Calculated properties

Formula; Space group; System; Functional; Remark; Result; observed
LiZr2NiIn; Cmmm, orthorhombic; (001)-plane biaxial strain: -0.5%; LDA; -; "average DOS within approximately ±0.2 eV of the Fermi level 0.807 states/eV per atom; energy relative to the unstrained structure 0.271 meV atom⁻¹; mean biaxial stress (tension positive) -0.442 GPa"; -
CsLuC2O6; C2/c, monoclinic; -; PBEsol; doubtful; hole effective mass (harmonic mean over directions) 2.597 m₀; -
reidite (ZrSiO4); I41/a; +1% biaxial strain in the (100) plane; PBEsol; -; "c 10.57 Å; crystal density 5.121 g/cm³; mean nearest-neighbor separation 1.743 Å; shortest center-to-vertex distance in the O coordination polyhedron 1.662 Å; d_max from O to its first coordination shell 1.665 Å; lattice strain Δd/d0 of the (100) planes -0.820 %"; "unstrained ZrSiO4 (I41/a): a = 4.738, c = 10.506 Å; unstrained ZrSiO4 (reidite, scheelite type, I41/a): density = 5.16 g/cm³"
InAl2P3; Cmc21; -; PBE; -; "speed of sound (shear waves, polycrystal) 3.542 km s⁻¹; Debye temperature from elastic constants 415.9 K"; -